DFT (PBEsol) run on indium bismuth antimonide In₄BiSb₃ (P-43m, #215) finished: volume = 35.4 Å³ per atom
r2SCAN meta-GGA run on Zr4InSiC2 (P-6m2) finished: volume = 17.3 Å³ per atom
vdW-DF-cx run on GaAlNP (P3m1), at 1.5 GPa finished: volume = 15.3 Å³ per atom
HSE06 hybrid DFT run on CdGa2PbAs4 (I-42m) finished: volume = 26.1 Å³ per atom
r2SCAN meta-GGA run on zirconium titanium silicide ZrTiSi (I4/mmm, #139) finished: volume = 17.6 Å³ per atom
DFT (PBEsol) run on potassium zinc selenide K₂ZnSe₂ (Ibam, #72) finished: volume = 28.7 Å³ per atom
AM05 run on CsRb₂At₃ (P-3m1, #164), ε_biax = +1% in the (0001) plane finished: volume = 58.9 Å³ per atom
PET-OMat-S+D3(BJ) (machine-learned potential) run on La₄N₂O₃ (C2/m, #12) finished: volume = 19.0 Å³ per atom
vdW-DF3-opt2 run on vanadium telluride V₃Te₄ (P6₃/m, #176) finished: volume = 22.9 Å³ per atom; vs expt.: V3Te4 (C2/m): volume 22.29 Å³/atom (diffraction)
SevenNet-0 (machine-learned potential) run on Hf-Ta-Mo compound HfTaMo₂ (Fm-3m, #225) finished: volume = 17.7 Å³ per atom
vdW-DF2 run on HfZr₄S₃Se₇ (P3m1, #156) finished: volume = 27.3 Å³ per atom
PBEsol+D3 run on NaNO2 (Amm2) finished: volume = 12.8 Å³ per atom; vs expt.: NaNO2 (Imm2): volume 13.83 Å³/atom (diffraction)